1. ordered Si0.5Ge0.5 (Imm2), +1.6% uniaxial strain parallel to [100]: PW91 calculated energy band gap 0.3 eV; vs measured: Si0.5Ge0.5 (alloy, amorphous): optical gap 1.43 eV (film, hydrogenated a-Si,Ge:H, about 50 at.% Ge, magnetron sputtered, Tauc plot)
2. La2YLuO6 (P3m1): PBE0 calculated energy band gap 5.8 eV
3. GeVCSn (R3m), 4 GPa: LDA calculated energy band gap 0.0 eV
4. ordered ZnS0.5Se0.5 (P-4m2), biaxially strained by +0.8% in the (110) plane: HSE06 calculated energy band gap 2.6 eV
5. GeSi3C4 (Cm): HSE06@PBE calculated energy band gap 3.2 eV
6. LaTi2BiO6 (R32), +1.6% biaxial strain in (0001), no Poisson relaxation: r2SCAN calculated energy band gap 0.0 eV
7. BeHgZn2Te4 (Pm), biaxially strained by +4.5% in the (001) plane: HSE06@PBE calculated energy band gap 1.3 eV
8. ordered Ge0.5Sn0.5S2 (I-4): PBE0@PBE calculated energy band gap 3.8 eV
9. Y3C2Br (P-3m1): GW (G0W0 from PBE) calculated energy band gap 0.3 eV
10. SrWO2Se (P4/mmm): r2SCAN calculated energy band gap 0.0 eV
11. ordered Sc0.5In0.5N (Cm): PBE calculated energy band gap 1.5 eV
12. D022 MoAl3: r2SCAN calculated energy band gap 0.0 eV; vs measured: MoAl3 (phase not stated): band gap 0 eV (metallic, no gap)
13. AgBiS2 (silver bismuth disulfide) (R-3m): HSE06@PBE calculated energy band gap 1.1 eV; vs measured: AgBiS2 (alloy, Fm-3m): band gap 0.98 eV (295 K, UV-Vis-NIR absorption)
14. diamond-cubic Ge (Fd-3m): r2SCAN calculated energy band gap 0.3 eV
15. ilmenite-type manganese metastannate, 3 GPa: PBEsol+U calculated energy band gap 1.1 eV
16. YScO3 (R3c), on the lattice of YLuO3: HSE06 calculated energy band gap 6.1 eV; vs measured: YScO3 (phase not stated): band gap 5.8 eV (film, co-sputtered on Ge)